PET-MAD-S 1.6 (machine-learned potential) run on intermetallic ZrPdCu [I4mm] (remark: without LO-TO splitting) finished: ω_max(Γ) = 202 1/cm
DFT (PBEsol) run on intermetallic SrZnInGa2 [Imm2] (remark: without LO-TO splitting) finished: ω_max(Γ) = 221 1/cm
DFT (PBEsol) run on Ag3Bi [Pmmn] (remark: without LO-TO splitting) finished: ω_max(Γ) = 148 1/cm
MACE-MPA-0 (machine-learned potential) run on intermetallic MoAl4 [R-3m] (remark: without LO-TO splitting) finished: ω_max(Γ) = 264 1/cm
DFT (PBEsol) run on tin lead indium iodide (SnPbInI7) [Cm] (remark: without LO-TO splitting) finished: ω_max(Γ) = 174 1/cm
DFT (PBEsol) run on CdZn2S3 [I-4m2], +1.5% biaxial strain in the (001) plane (remark: without LO-TO splitting) finished: ω_max(Γ) = 310 1/cm
HSE06 hybrid DFT run on intermetallic MoNi5 [P-62m] (remark: without LO-TO splitting) finished: ω_max(Γ) = 292 1/cm
DFT (PBEsol) run on barium lanthanum zirconium oxide (Ba2LaZrO6) [C2/m] (remark: without LO-TO splitting) finished: ω_max(Γ) = 673 1/cm
r2SCAN meta-GGA run on Zr8AgAuIn2 [C2/m] (remark: without LO-TO splitting) finished: ω_max(Γ) = 215 1/cm
SevenNet-l3i5 (machine-learned potential) run on lanthanum bismuth scandium oxide (LaBiSc2O6) [R3], in the LaBiAl2O6 lattice (remark: without LO-TO splitting) finished: ω_max(Γ) = 877 1/cm
rev-vdW-DF2 run on intermetallic LaCd3Al2 [P6/mmm] (remark: without LO-TO splitting) finished: ω_max(Γ) = 277 1/cm
DFT (PBEsol) run on cesium magnesium copper selenide (CsMgCuSe2) [Cmme] (remark: without LO-TO splitting) finished: ω_max(Γ) = 335 1/cm
r2SCAN meta-GGA run on Al3AsSb2 [P63mc] (remark: without LO-TO splitting) finished: ω_max(Γ) = 367 1/cm
HSE06 hybrid DFT run on barium platinum zinc silicide (BaPtZn2Si) [I4mm] (remark: without LO-TO splitting) finished: ω_max(Γ) = 304 1/cm
r²SCAN+D3(BJ) run on beryllium oxide (BeO) [P42/mnm] (remark: without LO-TO splitting) finished: ω_max(Γ) = 1005 1/cm; vs observed: BeO (bromellite, P63mc): highest zone-centre phonon 1097 cm⁻¹ (Raman)
DFT (PBEsol) run on strontium lithium magnesium phosphide (Sr3Li2Mg2P4) [P-3m1] (remark: without LO-TO splitting) finished: ω_max(Γ) = 425 1/cm
DFT (PBEsol) run on calcium vanadium oxide (CaV2O6) [C2/m], under uniaxial strain of -0.5% in the [001] direction (remark: without LO-TO splitting) finished: ω_max(Γ) = 994 1/cm; vs observed: unstrained CaV2O6 (C2/m): highest zone-centre phonon 958 cm⁻¹ (powder, Raman spectroscopy)
rigid-ion Morse (force field) run on BaSr2NiSi2O8 [P-3m1] (remark: without LO-TO splitting) finished: ω_max(Γ) = 937 1/cm
DFT (PBEsol) run on NaC2S2 [C2/m] (remark: without LO-TO splitting) finished: ω_max(Γ) = 1467 1/cm
DFT (PBEsol) run on ordered MnIn0.5Ga0.5 [P4/mmm] (remark: without LO-TO splitting) finished: ω_max(Γ) = 258 1/cm
r²SCAN+D3(BJ) run on As4Se3 [R-3m], external pressure of 1.5 GPa (remark: without LO-TO splitting) finished: ω_max(Γ) = 284 1/cm
PET-OMat-S (machine-learned potential) run on intermetallic Nb2CrZn [P4/mmm] (remark: without LO-TO splitting) finished: ω_max(Γ) = 263 1/cm
MACE-MPA-0 (machine-learned potential) run on spinel O4SnZn2 [Fd-3m] (remark: without LO-TO splitting) finished: ω_max(Γ) = 625 1/cm; vs observed: highest zone-centre phonon 667 cm⁻¹ (inverse spinel, ceramic, 300 K, Raman spectroscopy)
MACE-MPA-0 (machine-learned potential) run on intermetallic LiAgIn2 [Fm-3m] (remark: without LO-TO splitting) finished: ω_max(Γ) = 242 1/cm
SevenNet-0 (machine-learned potential) run on N2SbSc4Te [P-6m2] (remark: without LO-TO splitting) finished: ω_max(Γ) = 415 1/cm
HSE06 hybrid DFT run on Au3In [I4/mmm] (remark: without LO-TO splitting) finished: ω_max(Γ) = 134 1/cm
DFT (PBEsol) run on intermetallic Sc3HfZr2Ni6 [C2/m], under biaxial strain of +2% in the (001) plane (remark: without LO-TO splitting) finished: ω_max(Γ) = 238 1/cm
HSE06 hybrid DFT run on CGaNb2 MAX phase, under biaxial strain of -1.5% in the (0001) plane (remark: without LO-TO splitting) finished: ω_max(Γ) = 680 1/cm
MACE-MPA-0 (machine-learned potential) run on AsFeInN [R3m] (remark: without LO-TO splitting) finished: ω_max(Γ) = 486 1/cm
optB88-vdW run on L12 Ir3V, under uniaxial strain of -1.5% in the [001] direction (remark: without LO-TO splitting) finished: ω_max(Γ) = 184 1/cm
r2SCAN meta-GGA run on CV2 [P-3m1], under uniaxial strain of -2.4% in the [11-20] direction (remark: without LO-TO splitting) finished: ω_max(Γ) = 713 1/cm
PET-OMat-S (machine-learned potential) run on silver nickel aluminum oxide (AgNi2AlO4) [I-42m] (remark: without LO-TO splitting) finished: ω_max(Γ) = 695 1/cm